Simulation summary

| Compound | Symmetry | Case | Method | Remark | ω_max(Γ) [cm^-1] | experimental value |
|---|---|---|---|---|---|---|
| GeSSe | P3m1 | - | PET-MAD-S 1.6+D3(BJ) (machine-learned potential) | without LO-TO splitting | 378 | - |
| tetragonal PbZnSc2 | P4/mmm | uniaxial strain ∥ [100]: +1.5% | PBEsol | without LO-TO splitting | 226 | - |
| CsRbSnI6 | F-43m | - | PBE | without LO-TO splitting | 150 | - |
| monoclinic Ga5InP2As4 | Pm | - | PET-OMAD-S (machine-learned potential) | without LO-TO splitting | 347 | - |
| orthorhombic Al2Cd3Pd3 | Pmm2 | - | PET-OMat-S (machine-learned potential) | without LO-TO splitting | 278 | - |
| trigonal LuF3 (lutetium fluoride) | P-3m1 | [0001] axis strained by -3.6%, remaining dimensions unchanged | PBE+D3 | doubtful; without LO-TO splitting | 547 | unstrained LuF3 (Pnma): highest zone-centre phonon = 528 cm⁻¹ (295 K, polarized Raman) |
| cubic TlMgSc2 | Fm-3m | in the Li2MgTl lattice | PET-OMat-S (machine-learned potential) | without LO-TO splitting | 301 | - |
| tetragonal GeSe2 (germanium diselenide) | I-42d | [001] axis strained by +4.5%, remaining dimensions unchanged | PBE | without LO-TO splitting | 275 | - |
| monoclinic NiRu2Co | Cm | - | SevenNet-l3i5 (machine-learned potential) | without LO-TO splitting | 275 | - |
| Zn3CdF8 | Pm-3m | - | PET-MAD-S 1.6 (machine-learned potential) | without LO-TO splitting | 476 | - |
| rhombohedral Sc2Se2Te | R3m | (0001)-plane biaxial strain: -1.5% | LDA | without LO-TO splitting | 287 | - |
| CuAu-ordered Ga2PAs | P-4m2 | - | PET-OMAD-S (machine-learned potential) | without LO-TO splitting | 340 | - |
| Al2HfCN2 | I4/mmm | - | SevenNet-l3i5 (machine-learned potential) | without LO-TO splitting | 825 | - |
| cubic PdCo3Fe4 | Im-3m | - | LDA | without LO-TO splitting | 334 | - |
| CsCl-type MgPd | Pm-3m | +3% uniaxial strain along [001] | AM05 | without LO-TO splitting | 258 | - |
| monoclinic ScLaSi2O7 | C2 | - | MACE-MPA-0+D3(BJ) (machine-learned potential) | without LO-TO splitting | 949 | - |
| orthorhombic WMoO5 | Pmma | - | PET-OMat-S (machine-learned potential) | without LO-TO splitting | 823 | - |
| tetragonal Bi2Cd | I4122 | - | PET-MAD-S 1.6 (machine-learned potential) | without LO-TO splitting | 118 | - |
| CdCaCl4 | - | 2D form, in-plane uniaxial ε = +1.5%, ⊥ shortest lattice translation | PBE | without LO-TO splitting | 267 | - |
| CdZnSe2 | P-3m1 | on the lattice of CdZnTe2 | rev-vdW-DF2 | without LO-TO splitting | 184 | - |
| trigonal ordered Ga0.5Al0.5P | P3m1 | - | PBE+D3 | without LO-TO splitting | 435 | - |
| triclinic Ga2Ge4O11 | P-1 | - | MACE-MPA-0+D3(BJ) (machine-learned potential) | without LO-TO splitting | 919 | - |
| Pd2Co3 | R-3m | - | EAM (force field) | without LO-TO splitting | 276 | - |
| rock-salt NbC | Fm-3m | +0.8% biaxial strain in the (001) plane | PET-MAD-S 1.6 (machine-learned potential) | without LO-TO splitting | 430 | unstrained NbC (Fm-3m): zone-centre TO phonon = 17 THz (zone-centre optical mode, TO and LO not distinguished) |